First-principles data

With r2SCAN+rVV10, we obtain for a (10-10)-oriented Al6ZrSc2 surface (P6/mmm, hexagonal) (6.6 Å slab) a calculated band gap of 0.00 eV.
With HSE06, we obtain for a (010)-oriented Al2In3P5 surface (C2/m, monoclinic) (3.7 Å slab) a calculated band gap of 0.72 eV. In experiments on Al2In3P5 (alloy, P63mc), the band gap is 2.23 eV (nanostructure, 300 K, photoluminescence).
Calculations on a (010)-oriented RhZrGe surface (Pnma, orthorhombic) (8.0 Å slab) with vdW-DF2 yield a calculated band gap of 0.00 eV.
Calculations on the (110) surface of AuO (P21/c) (14.0 Å film) with HSE06 yield a calculated band gap of 0.49 eV.
Calculations on AgPdMgSr (R3m, rhombohedral) with HISS+SOC yield a calculated band gap of 0.00 eV.
With PBEsol, we obtain for AlTl2MgCa (F222, orthorhombic) a calculated band gap of 0.00 eV.
Calculations on Cd3Se2Te (Imm2, orthorhombic) with HSE06 yield a calculated band gap of 1.30 eV.
With M06-SX, we obtain for Bi2ZnSrBa (Cmc21, orthorhombic) a calculated band gap of 0.39 eV.